## C24H12B2N4S4 in P-1, at 2 GPa
r²SCAN+D3(BJ) results
lattice constant a: 7.578 Å
lattice constant b: 7.972 Å
lattice constant c: 9.236 Å
density: 1.694 g/cm³
mean distance to the nearest neighbour: 1.230 Å
shortest distance from C to its first shell of neighbours: 1.078 Å
experiment: C24H12B2N4S4 (P-1): a = 7.862, b = 8.386, c = 9.745 Å (173 K, X-ray diffraction, on the paper's own axes)

## Pb in I4/mmm
r2SCAN results
volume: 31.1 Å³/atom
experiment: Pb (Fm-3m): volume 30.33 Å³/atom (diffraction)

## AgSb2F12 (silver(II) hexafluoroantimonate) in #2, biaxial ε∥ = -1.6%, (001) plane
rVV10 results
remark: doubtful: the average over energy may be far from the value at the Fermi level itself, and can even change the other way
density of states within about 0.4 eV of the Fermi level: 0.264 states/eV per atom

## C10H6N2O4 in #2
DD-RSH-CAM results
calculated smallest direct gap: 4.216 eV

## Al6Te2Se3S in #156, biaxial ε∥ = +1%, (0001) plane
PBEsol+D3 results
electron effective mass: 0.44 m_e

## Cu2AuGaSe4 in #121, biaxial ε∥ = +2%, (100) plane
vdW-DF2 results
remark: doubtful: the average over energy may be far from the value at the Fermi level itself, and can even change the other way
density of states within about 0.2 eV of the Fermi level: 0.610 states/eV per atom

## CTe2 (carbon ditelluride) in #167
rVV10 results
volume: 33.4 Å³/atom

## Mg4NiRhPd2Sb4 in #23
PET-OMat-S (machine-learned potential) results
formation energy: -0.48 eV/atom